Calculated properties

At the DFT (PBEsol) level, Zn2SiMoO7 in Cm shows a mean distance from the Zn site to its 6 nearest neighbours of 2.155 Å.

According to DFT (PBEsol), NaFeN in P63mc (+1% biaxial strain in the (10-10) plane, other dimensions held) has an energy relative to the unstrained cell of 1.670 meV/atom and a mean in-plane stress, positive in tension of 2.095 GPa.

According to DFT (PBE), LiPN2 in I-42d (remark: without LO-TO splitting) has a highest zone-center phonon frequency of 1017 cm-1.

At the B3LYP level, Ruddlesden-Popper O4SnSr2 in I4/mmm (+2% biaxial strain in the (100) plane, other dimensions held) shows a calculated smallest direct gap of 4.861 eV. Measurements on unstrained O4SnSr2 (Cmce) find an optical gap of 4.6 eV (roughly, at an unstated temperature, by optical absorption).